Simulation summary

- (001) Ru₆ZrSc₅ surface (space group Immm, No. 71), 20.2 Å film: HISS theoretical band gap 0.00 eV
- (100) Ag₃Au₂ surface (space group Fdd2, No. 43), 9.7 Å film: HSEsol theoretical band gap 0.00 eV
- TiPt2Al4 (space group R-3m): HSE12s theoretical band gap 0.00 eV
- (101) InCo₂Ti₂ surface (space group P4/mbm, No. 127), 10.7 Å film: HISS theoretical band gap 0.00 eV
- (010) lithium orthotantalate surface (space group C2/m, No. 12), 6.1 Å film: r²SCAN theoretical band gap 4.89 eV; vs observed: bulk Li3TaO4 (alloy, Fm-3m): band gap 4.65 eV
- SnGaIr₂Ba (space group P4/nmm, No. 129): HSE theoretical band gap 0.00 eV
- (010) KRbSe₅ surface (space group Cm, No. 8), 12.6 Å film: r2SCAN+D3(BJ) theoretical band gap 1.08 eV
- InYI₆ (space group C2, No. 5): HSE06+D3 theoretical band gap 2.60 eV
- BaPd2Au (space group R-3m), (10-10) surface, 6.7 Å film: HSE theoretical band gap 0.00 eV
- IrTiSc, (001)-oriented slab, about 8 Å thick (on the ordered crystal's own axes): HSEsol theoretical band gap 0.00 eV
- BiZr (space group P4/nmm, No. 129): r²SCAN theoretical band gap 0.00 eV
- Hf2BN (space group Cmcm): HSE theoretical band gap 0.00 eV